Computed values

According to hybrid DFT (HSE06), MgSe₄V₂ (space group C2/m) (remark: doubtful: a missing or small moment may come from starting with too little spin, or none) has a DOS near EF (about ±0.2 eV) of 0.193 states/eV per atom.
At the hybrid DFT (HSE06) level, Ba2Sr3Pd (space group Immm) (-2.4% biaxial strain in the (001) plane, other dimensions held) shows a calculated energy band gap of 0.00 eV.
At the DFT (PBEsol) level, LiScAlBiO6 (space group R3) (-1.5% uniaxial strain along [1-100]) shows a lowest zone-centre optic mode frequency (negative when imaginary) of 168.0 1/cm, a mean clamped-ion dielectric constant of 5.255 and a long-wavelength refractive index n∞ averaged over polarisation directions of 2.292.
According to r²SCAN+D3(BJ)-ATM, chalcopyrite CuGaSe2 (space group I-42d) (-1.6% uniaxial strain along [100]) has a strain energy per atom of 0.948 meV per atom and a σ (uniaxial, tension positive) of -0.865 GPa.
At the DFT (r2SCAN) level, SnPb3S2Se2 (space group Cm) shows a formation energy referenced to the C2/m phases of Pb₂SSe and Sn₂SSe of 2.271 meV per atom.
According to GLLB-SC, GeMgN₂ (space group P3m1) (remark: doubtful) has a directionally averaged hole effective mass (harmonic mean) of 0.931 m₀.
At the hybrid DFT (HSE06) level, Ag₂SeTe₂ (space group C2/m) shows a Debye temperature (elastic) of 109.4 K.
According to evGW@r²SCAN, B₂O₅SrZn (space group C2) has a calculated Eg^dir of 7.850 eV.
At the DFT (PBEsol) level, O₂Sn (space group Cc) shows an atomic volume of 22.2 Å³/atom. When O2Sn (P42/mnm) is measured, the volume is 11.92 Å³/atom (diffraction).
According to rev-vdW-DF2, Ba₂SrTe₃ (space group P3̄m1) has an atomic volume of 41.2 Å³/atom.
At the hybrid DFT (HSE06) level, hcp Cd (space group P63/mmc) (-2.25% uniaxial strain along [11-20], other dimensions held) shows a DOS near EF (about ±0.2 eV) of 0.246 states/eV per atom.
According to DFT-LDA, Fe₇Mn (space group Im3̄m) has a DOS near EF (about ±0.2 eV) of 1.230 states/eV per atom, a spin polarization near EF of 34.04 % and a largest on-site spin moment of 1.902 μB.
According to AM05, ordered Ta₂Mo₀.₅W₂.₅ (space group P4/mmm) (remark: doubtful: it includes the strain energy of another functional's geometry) has a formation enthalpy of -0.10 eV per atom.
According to WC, zinc blende CdTe (space group F4̄3m) has a calculated energy band gap of 0.55 eV. Experiment gives it a band gap of 1.44 eV.
At the DFT (PBEsol) level, KCuH2 (space group C2/m) shows a static dielectric constant of 9.7.
According to DFT-LDA, AuCu₃Sn₂ (space group P3̄m1) has an atomic volume of 15.9 Å³/atom.
According to DFT (PBEsol), IrPdSi (space group F4̄3m) (remark: without LO-TO splitting) has a maximum zone-center phonon frequency (no LO-TO splitting) of 366 1/cm.
At the DFT (r2SCAN) level, CaSn4Se3S2 (space group Cm) shows a mean distance between the tin site and the 6 closest atoms of 2.993 Å.
At the DFT (r2SCAN) level, CuRu₄Ti₃ (space group Pmmm) shows an atomic volume of 13.9 Å³/atom.
According to DFT (r2SCAN), HfNZr₃ (space group Pm3̄m) has a formation enthalpy of -0.79 eV per atom.
According to PET-OMAD-S (machine-learned potential), Al₂PtZr₆ (space group P6̄2m) has an atomic volume of 20.4 Å³/atom.
According to DFT (r2SCAN), Au₂Si₅Sr₂Zn (space group Amm2) (uniaxial strain ∥ [100]: +0.5%) has an atomic volume of 19.8 Å³/atom.
According to DFT (r2SCAN), Co₂NiPtRu₂ (space group P4/mmm) has a density of 12.36 g/cm³, a mean nearest-neighbor separation of 2.540 Å, a lattice parameter a of 3.033 Å, a c lattice constant of 8.382 Å and a mean distance between the ruthenium site and the 8 closest atoms of 2.522 Å.
At the DFT (PBEsol) level, TeV₃ (space group Pm3̄m) shows a second-order elastic constant C44 of 97.96 GPa, an orientationally averaged unscreened plasma frequency of 4.096 eV, an orientation-averaged ρλ product of 9.408 10⁻¹⁶ Ω m² and an isotropic Poisson ratio (VRH) of 0.397.